First-principles data

- KTl2InF4 (Pm): r2SCAN theoretical smallest direct gap 2.713 eV
- ZrHf2S2Se4 (C2): rMGGAC theoretical smallest direct gap 1.743 eV
- Pb3SeTe2 (Immm): HSE06 theoretical smallest direct gap 0.969 eV
- InY2AlN4 (I-4): HSE06 theoretical smallest direct gap 3.039 eV
- GaAl3Sb4 (Amm2): HSE06 theoretical smallest direct gap 1.174 eV
- PdPbF6 (R-3), +1% biaxial strain in the (0001) plane: MS2 theoretical smallest direct gap 2.524 eV
- LiIn2SbS2 (I-4m2): LAK theoretical smallest direct gap 0.573 eV
- In3BP4 (R3m), on the lattice of Ga3BP4: HSE06 (remark: doubtful) theoretical smallest direct gap 0.570 eV
- anticotunnite Li2S, -1% biaxial strain in the (100) plane: HSE06 theoretical smallest direct gap 5.156 eV
- MgZn3Se3Te (P3m1): mBJ theoretical smallest direct gap 1.867 eV
- KLiSe (P-6m2): WC theoretical smallest direct gap 2.338 eV
- Hg2Zn3S5 (R3m), +2% uniaxial strain along [11-20], other dimensions held: PBE0 theoretical smallest direct gap 2.179 eV, energy relative to the unstrained cell 2.659 meV/atom, uniaxial stress, positive in tension 1.896 GPa
- WSeTe (Pm): DD-RSH-CAM theoretical smallest direct gap 1.648 eV
- LiHg2GaTe4 (I-42m): mBJ theoretical smallest direct gap 1.144 eV
- TiGeO4 (Cmmm), -1.5% uniaxial strain along [001]: HSE06 theoretical smallest direct gap 2.923 eV
- Ga6P5As (P-4m2): B3PW91 theoretical smallest direct gap 2.656 eV
- SrTe2 (C2/c): HSE12 theoretical smallest direct gap 1.070 eV
- orthorhombic tridymite (SiO2) (C2221), at 4.5 GPa: PBEsol theoretical smallest direct gap 5.791 eV; vs experimental value: SiO2 (P42/mnm) at ambient pressure: optical gap = 8.75 eV (single crystal, 290 K, optical absorption threshold)
- MgBeCd4Se2Te4 (C2), +1% uniaxial strain along [010]: HSE06 theoretical smallest direct gap 1.740 eV
- Ca6SnS8 (Fm-3m): DD-RSH-CAM theoretical smallest direct gap 2.977 eV
- LaLuCu2O2S2 (P4mm): HISS theoretical smallest direct gap 2.976 eV
- cubic ZnS: r2SCAN theoretical smallest direct gap 2.719 eV; vs experimental value: band gap = 3.6 eV (sphalerite, at Γ)
- InSCl (P3m1): r2SCAN0 theoretical smallest direct gap 4.151 eV
- ZnSiAs2 (Pna2_1): HISS theoretical smallest direct gap 2.192 eV; vs experimental value: ZnSiAs2 (chalcopyrite, I-42d): smallest direct gap = 2.12 eV (300 K, A transition, pseudodirect material)
- Al2B4N5Sb (R3), on the lattice of Al2B4N5As: B3PW91 theoretical smallest direct gap 4.163 eV
- Mg3ZnO4 (Cmmm), +2% biaxial strain in the (001) plane: B3LYP theoretical smallest direct gap 5.522 eV
- Cd2SnO4 (Pbam), -2.4% biaxial strain in the (100) plane: GW (G0W0 from r2SCAN) theoretical smallest direct gap 1.885 eV
- Cd4SbAsBr2 (I-4), on the lattice of Cd4SbAsI2: r2SCAN0 theoretical smallest direct gap 2.109 eV
- Hf2N2Se (Immm), on the lattice of Hf2N2S: LC-ωPBE theoretical smallest direct gap 8.080 eV
- Al5P2As3 (I-4m2), +2% biaxial strain in the (110) plane, other dimensions held: MGGAC theoretical smallest direct gap 2.413 eV
- Ba3SrZn2Bi2Sb2 (Pm): MGGAC (remark: doubtful: the gap is so narrow that the bands may be crossed or inverted) theoretical smallest direct gap 0.112 eV
- MgPbS2 (P6_3mc): LDA (VWN) theoretical smallest direct gap 2.104 eV